{"compound": "V2O5", "space_group": "I4/mmm", "method": "PBEsol", "cell volume per atom [Å^3/atom]": 15.2, "experiment": "V2O5 (Pmmn): volume = 12.65 Å³/atom (diffraction)"}
{"compound": "AlGa5P6", "space_group": "Cm, no. 8", "system": "under uniaxial strain of -3% in the [010] direction", "method": "r²SCAN", "calculated band-gap energy [eV]": 1.63}
{"compound": "Ni2LiNaO4", "space_group": "C2/m, no. 12", "system": "(001) in-plane biaxial strain of +2%, no out-of-plane cell relaxation", "method": "PBE", "largest local spin magnetic moment μ_spin [Bohr magnetons]": 0.730, "strain energy Es [meV atom⁻¹]": 6.428, "half-trace of the in-plane stress tensor (compression negative) [GPa]": 5.463}
{"compound": "BeCd2PbSe4", "space_group": "Pmm2", "method": "PBEsol", "calculated smallest direct gap [eV]": 1.100}
{"compound": "CrKSe2", "space_group": "R3m, no. 160", "system": "in the KTiSe2 lattice", "method": "LDA", "calculated band-gap energy [eV]": 0.71}
{"compound": "Sb2Ga2PAs3", "space_group": "Pm, no. 6", "method": "LDA", "cell volume per atom [Å^3/atom]": 25.0}
{"compound": "MgBe3O4", "space_group": "Pm, no. 6", "method": "MACE-MPA-0 (machine-learned potential)", "lowest optical phonon frequency at Γ (imaginary shown as negative) [cm-1]": 219.1}
{"compound": "WO", "space_group": "Pm-3m", "method": "r2SCAN+rVV10", "density of states within about 0.2 eV of the Fermi energy [states/eV per atom]": 0.774}
{"compound": "delta-tantalum mononitride", "space_group": "Fm-3m, no. 225", "method": "r²SCAN", "density of states within about 0.2 eV of the Fermi energy [states/eV per atom]": 0.365, "⟨vF⟩ [10⁵ m/s]": 10.48, "Hill-averaged shear modulus GH [GPa]": 103.3, "Young's modulus (Voigt–Reuss–Hill average) [GPa]": 282.2, "C11 [GPa]": 743.2, "C12 [GPa]": 157.1, "experiment": "TaN (hcp): Young's modulus = 575.6 GPa"}
{"compound": "TiZrGe4O12", "space_group": "C2, no. 5", "system": "+2.4% [001]/[010] shear strain", "method": "PBE", "remark": "doubtful", "conduction-band effective mass [m_0]": 1.72}
{"compound": "AlYN2", "space_group": "Pmmn, no. 59", "method": "PBE", "remark": "doubtful: it includes the strain energy of another functional's geometry", "formation energy from the elements [eV per atom]": -1.24}
{"compound": "delta-titanium dihydride", "space_group": "Fm-3m, no. 225", "system": "-2.25% isotropic strain within the (110) plane", "method": "PBE", "cell volume per atom [Å^3/atom]": 7.1, "experiment": "unstrained TiH2 (Fm-3m): volume = 7.42 Å³/atom (diffraction)"}
{"compound": "Ti2ZrMoSi4", "space_group": "Pmmm, no. 47", "method": "WC", "formation energy from the elements [eV per atom]": -0.47}
{"compound": "Ti2ZrBa3O9", "space_group": "Pmm2, no. 25", "system": "under uniaxial strain of +2% in the [001] direction", "method": "PBEsol", "calculated band-gap energy [eV]": 2.16}
{"compound": "Zr3HfO8", "space_group": "I-42m, no. 121", "system": "-0.75% isotropic strain within the (110) plane", "method": "PBEsol", "cell volume per atom [Å^3/atom]": 11.0}
{"compound": "Ga3AlPb4Si4H4", "space_group": "P3m1, no. 156", "method": "r²SCAN", "density of states within about 0.4 eV of the Fermi energy [states/eV per atom]": 0.134}
{"compound": "Ir2NbTa", "space_group": "P4/mmm, no. 123", "system": "+0.8% isotropic strain within the (001) plane", "method": "MACE-MPA-0 (machine-learned potential)", "strain energy Es [meV atom⁻¹]": 3.055, "half-trace of the in-plane stress tensor (compression negative) [GPa]": 3.761}
{"compound": "TiHfN2", "space_group": "C2/m, no. 12", "system": "C2/m site ordering", "method": "r²SCAN", "cell volume per atom [Å^3/atom]": 10.6}
{"compound": "BiIn3Au2", "space_group": "R3m, no. 160", "method": "PBEsol", "density [g/cm^3]": 10.63, "average nearest-neighbor distance [Å]": 2.835, "unit-cell parameter a [Å]": 4.675, "length of lattice vector c [Å]": 23.45, "Bi-site bond length averaged over the 4 nearest neighbours [Å]": 2.937}
{"compound": "wurtzite cadmium(II) selenide", "space_group": "P63mc, no. 186", "method": "PBE", "C33 [GPa]": 74.63, "C44 [GPa]": 12.65, "Poisson's ratio from the Hill-averaged bulk and shear moduli": 0.353, "vL (polycrystal) [km/s]": 3.499, "S-wave velocity of the polycrystalline material [km/s]": 1.667, "elastic Debye temperature θD [K]": 179.5, "experiment": "C33 = 81.7 GPa, C44 = 13.2 GPa (at room temperature, on a single crystal), Poisson's ratio = 0.38 (polycrystal, 295 K, from pulse-echo speeds of sound), longitudinal speed of sound = 3.86 km/s (single crystal, 300 K, piezoelectrically active mode), transverse speed of sound = 1.54 km/s (single crystal, 300 K, piezoelectrically active shear mode), Debye temperature = 181 K"}
{"compound": "HoDy4Ni2Bi", "space_group": "I4/mcm", "method": "PBE", "formation energy from the elements [eV per atom]": -0.47}
{"compound": "AlInN2", "space_group": "R3m, no. 160", "method": "LDA", "cell volume per atom [Å^3/atom]": 12.6}
{"compound": "BaMgBiCl", "space_group": "P4/nmm", "method": "RPBE", "remark": "without LO-TO splitting", "highest optical phonon frequency at Γ [cm-1]": 297}
{"compound": "layered lithium cobaltate", "space_group": "R-3m, no. 166", "method": "PBE", "unit-cell parameter a [Å]": 2.848, "length of lattice vector c [Å]": 14.01, "density [g/cm^3]": 4.956, "average nearest-neighbor distance [Å]": 1.977, "experiment": "a = 2.816, c = 14.056 Å (alpha-NaFeO2 type), density = 5.05 g/cm³ (layered rhombohedral)"}
{"compound": "tungsten triselenide (WSe3)", "space_group": "P21/c, no. 14", "method": "PET-OMAD-S (machine-learned potential)", "remark": "without LO-TO splitting", "highest optical phonon frequency at Γ [cm-1]": 285}
{"compound": "Rh3Ru7", "space_group": "P3m1, no. 156", "system": "+2% isotropic strain within the (10-10) plane", "method": "PBE", "density of states within about 0.2 eV of the Fermi energy [states/eV per atom]": 1.020}
{"compound": "WZrN2", "space_group": "P-6m2, no. 187", "method": "PBE", "formation energy from the elements [eV per atom]": -0.90}
{"compound": "MnMgGe", "space_group": "P4/nmm, no. 129", "system": "[001] axis strained by -2.25%, remaining dimensions unchanged", "method": "PBE", "calculated band-gap energy [eV]": 0.00}
{"compound": "rock-salt VC", "space_group": "Fm-3m", "method": "PBEsol", "density of states within about 0.2 eV of the Fermi energy [states/eV per atom]": 0.539, "⟨vF⟩ [10⁵ m/s]": 4.846}
{"compound": "Ni6FeMn", "space_group": "P4/mmm, no. 123", "system": "-0.8% isotropic strain within the (001) plane", "method": "PET-OMat-S (machine-learned potential)", "cell volume per atom [Å^3/atom]": 11.1}
{"compound": "In2AsSb", "space_group": "P4mm, no. 99", "system": "initially P4mm", "method": "TPSS", "remark": "doubtful: it includes the strain energy of another functional's geometry", "formation energy from the elements [eV per atom]": 0.01}
{"compound": "Al3GaIn2N6", "space_group": "Cm, no. 8", "method": "PET-OMat-S (machine-learned potential)", "K0 [GPa]": 159}